Calculated properties

Crystal & Symmetry & Case & experiment & Theory & Remark & Result \\
\hline
magnesium aluminum oxide spinel & - & C substituting for Mg (CMg) & - & hybrid DFT (HSE06) & - & distance from the C atom to its nearest neighbour, O (charge +2) 1.29 Å; displacement of the C atom from the lattice site (charge +2) 0.67 Å; distance from the C atom to its nearest neighbour, O (charge 0) 1.35 Å; displacement of the C atom from the lattice site (charge 0) 1.25 Å; distance from the C atom to its nearest neighbour, O (charge -1) 1.21 Å; displacement of the C atom from the lattice site (charge -1) 1.49 Å \\
the reaction Rh(C2H4)2(acac)* + O* → Rh(C2H4)2* + CH3C(O)2CHC(CH3)O* on Rh(111) & - & acac: acetylacetonate & - & RPBE//rev-vdW-DF2 & this method puts whole depositions too far uphill & reaction energy (each species adsorbed separately) 0.52 eV \\
P4mm PbTiO3(001) ferroelectric capacitor with RuO2-terminated SrRuO3(001) top and bottom electrodes in short circuit & - & 17 cation planes thick, ending in PbO, cubic perovskite SrRuO3 strained to fit the film, abrupt single-domain model, with Ba in place of all the outermost cations at its top interface & - & PBEsol on r2SCAN+rVV10 geometries & not checked against measurements; carriers spilled into the film in r2SCAN+rVV10, so barriers and fields reflect a pinned band edge, not the interface; sensitive to spin; a band edge is near the Fermi level in r2SCAN+rVV10, so carriers may spill into the film & difference between the polarities in the two interfaces' mean electron barrier (polarized up minus down) -0.31 eV \\
Cl-doped amorphous Ga-Zn-O (one Cl_O, Ga:Zn = 1:2) & - & where the host O had one 1.85 Å bond to Ga and three bonds to Zn of 1.97, 2.02 and 2.12 Å & - & HSE06 (relaxed in HSE06) & a learned potential made the glass; not checked against measurements; one site in one model & reaction energy of filling the O vacancy (negative if favourable) (from ½Cl2, charge 0 when empty and +1 when filled, Fermi level at the conduction band minimum) -1.61 eV; reaction energy of filling the O vacancy (negative if favourable) (from ½Cl2, charge +2 when empty and +1 when filled, Fermi level at the conduction band minimum) -2.26 eV \\
gallia & C2/m & β-Ga2O3 structure type with b < c < a and β = 104°, under (001) biaxial tension, equal in-plane strains, zero out-of-plane normal stress & - & DFT (r2SCAN) & - & mean in-plane true stress (at 0.8% biaxial strain) 2.76 GPa; mean in-plane true stress (at 2% biaxial strain) 7.02 GPa; mean in-plane true stress (at 4% biaxial strain) 13.5 GPa \\
L12 Ni3Sn & Pm-3m & - & a = 3.734 Å (single crystal, single-crystal X-ray diffraction) & DFT (PBEsol) & - & lattice constant a 3.677 Å \\
amorphous Si3N4 with 4.3 NH2 and 4.3 NH per 100 Å² of surface & - & reaction [C5H7O2]* + HfCp(OMe)3 → OMe* + [C5H7O2]Hf(C5H5)(OMe)2 (HfCp(OMe)3 = (cyclopentadienyl)trimethoxohafnium) at a full inhibitor layer of acetylacetone (enol) (bound by Hacac + NH2* → C5H7O2* + NH3; 3.4 per nm²), in-plane cell area 1.16 nm², pressure of the gas 10 Pa & - & transition-state theory on HSE06-D3(BJ)//r2SCAN+rVV10 & not checked against measurements; from a constrained structure, not a true saddle; its edge-sharing tetrahedra may be unusually reactive; one patch of a glass that a learned potential made; the slab has a lower form; with estimated vibrations & Arrhenius activation energy of the reaction from the adsorbed state (250 °C) 4.63 eV; log10 of the rate constant of the reaction from the adsorbed state in s⁻¹ (250 °C) -35.6; log10 of the reaction probability per collision (250 °C) -46.6 \\
a-In-Ga-O (cation ratio In:Ga = 1:2) & - & O atom (bonded to 2 In and 1 Ga; to 3 In and 1 Ga without the defect; 3.11 Å from the defect) at interstitial H (charge -1; as a hydroxyl; nearest metals In at 2.6 Å, In at 2.8 Å, Ga at 2.9 Å, Ga at 3.0 Å and Ga at 3.4 Å) & - & DFT (r2SCAN) & such values missed their lab check; a learned potential made the glass; metals trap two of the electrons, and in HSE06 such forms are almost never as stable as charge +1; the sign means little, as η is near 1 & quadrupole coupling C_Q of ¹⁷O -3.61 MHz; field-gradient asymmetry η 0.91 \\
SiO2 on the polar faces of Al0.25Ga0.75N & - & mean line of the regular O atoms inside the amorphous SiO2 in a stack & - & r2SCAN ΔSCF on HSE06 geometries & one small model of the interface & core-level O 1s binding energy (from the valence band maximum of Al0.25Ga0.75N, calibrated to one measured line) 530.07 eV \\
α-cristobalite SiO2(101) surface with 4.9 single silanol groups per nm² & - & O atom (in C4H11HfO3; bonded to C and Hf; one of 2 alike) of the adsorbed product of the step O-Hf(OEt)3* + H2O → O-Hf(OH)(OEt)2* + EtOH (earlier: Hf(OEt)4 monomer binds at O-H and loses OEt as EtOH), adsorbate coverage of 0.61 per nm² & - & r2SCAN+rVV10 & the product may have lower forms & bond length O-C 1.41 Å; bond length O-Hf 1.90 Å; height above the adsorbate-free surface's top heavy atom 2.5 Å \\
OH⁻-induced splitting of GeH3-SiH3 (SiGe model cluster) at its Ge–Si bond under aqueous conditions & - & 1 M etchant, +3 explicit H2O, direct reaction, no adduct formed & - & PBE0-D3(BJ)/SMD//B3LYP-D4 & this method missed its lab check; ωB97M-V's barriers for Ge and SiGe are far above those from measured etch rates & Gibbs energy barrier at 25 °C (largest rise from the reactants or any minimum reached first) 113.7 kJ/mol; log10 of the Eyring rate per bond in s⁻¹ (25 °C, 1 mol/L of etchant) -7.1 \\
the gas-phase dissociative electron attachment e⁻ + Ta(NMe2)4 → Ta(NMe2)3 + NMe2⁻ & - & - & - & r2SCAN-D4//ωB97X-D3(BJ) & not checked against measurements & thermochemical threshold energy at 0 K 3.05 eV \\